Computed values

I6 Mn1 Tl2 V1 (Fm3̄m); hybrid DFT (HSE06); calculated min. direct gap: 2.49 eV
K1 Na1 O3 Ti1 (C2/c); DFT (r2SCAN); calculated min. direct gap: 4.18 eV
BiNbO4 (C2/c); hybrid DFT (HSE06); calculated min. direct gap: 3.76 eV [experiment: BiNbO4 (P-1): optical gap 3.36 eV (at an unstated temperature, by diffuse reflectance, on a polycrystal)]
F1 O1 Sb1 (R3); PBE+D3; calculated min. direct gap: 3.40 eV
Ag2HgSnSe4 (I-42m); hybrid DFT (HSE06); calculated min. direct gap: 0.38 eV
Au2 H6 K1 Na1 (I4̄m2); hybrid DFT (HSE06); calculated min. direct gap: 1.73 eV
LiSr2NH2 (Pnma); hybrid DFT (HSE06); calculated min. direct gap: 2.49 eV
Ba1 F1 O3 V1 (Pnma); hybrid DFT (HSE06); calculated min. direct gap: 4.63 eV
As1 Lu1 Ni1 (F4̄3m); hybrid DFT (HSE06); calculated min. direct gap: 1.47 eV
C2 O1 Pa2 (P3̄m1); DFT (r2SCAN); calculated min. direct gap: 0.64 eV
Hg3 I1 Li1 S3 (R3m); hybrid DFT (HSE06); calculated min. direct gap: 1.35 eV
HfS2 (P42/mnm); r²SCAN+rVV10; calculated min. direct gap: 0.64 eV
WO3 (I4mm); r²SCAN+rVV10; calculated min. direct gap: 2.18 eV [experiment: WO3 (P21/c): smallest direct gap 3.5 eV (direct optical gap, photoelectrochemical)]
Nb2O5 (P2/m); hybrid DFT (HSE06); calculated min. direct gap: 3.68 eV; density: 5.20 g/cm^3 [experiment: Nb2O5 (orthorhombic, Pbam): band gap 3.5 eV; Nb2O5 (phase not stated): density 4.47 g/cm³ (theoretical (fully dense))]
TaNS (Pmmn); DFT (r2SCAN); calculated min. direct gap: 1.16 eV
CsBrO3 (R3m); hybrid DFT (HSE06); calculated min. direct gap: 5.63 eV
S2 W1 (R3m); HSE06+D3; calculated min. direct gap: 2.51 eV; density: 8.20 g/cm^3; ΔE vs. competing phases: -910 meV per atom [experiment: smallest direct gap 2.06 eV (3R, 77 K, A exciton transition energy, exciton binding not added), density 7.73 g/cm³ (3R)]
Cs2 F6 Na1 Sb1 (Fm3̄m); DFT (r2SCAN); calculated min. direct gap: 4.83 eV
RbOH·H₂O (Cmc2₁); hybrid DFT (HSE06); calculated min. direct gap: 6.12 eV
O2 Sb2 Se3 Sr2 (C2/m); DFT (r2SCAN); calculated min. direct gap: 1.02 eV [experiment: O2 Sb2 Se3 Sr2 (P21/c): optical gap 1.72 eV (at an unstated temperature, by diffuse reflectance, on a powder)]
Cu1 Ga2 P1 Se2 (I4̄m2); hybrid DFT (HSE06); calculated min. direct gap: 1.28 eV; density: 5.03 g/cm^3; ΔE vs. competing phases: 11 meV per atom
Al1 Ca1 H1 Sn1 (P3m1); hybrid DFT (HSE06); calculated min. direct gap: 1.65 eV
SrTa2Cl12 (P-4); hybrid DFT (HSE06); calculated min. direct gap: 4.06 eV; calculated band gap in the presence of spin-orbit coupling: 4.00 eV
ordered Na₀.₅Li₀.₅I (I4̄2d); DFT (r2SCAN); calculated min. direct gap: 4.59 eV